Compound  Symmetry  Theory  Cell volume per atom [Å3/atom]  observed
zinc-blende MgTe  -  LDA  32.3  MgTe (P63mc): volume 33.00 Å³/atom (diffraction)
Ba2LuO3Br  P4/nmm  MACE-MPA-0+D3(BJ) (machine-learned potential)  20.9  -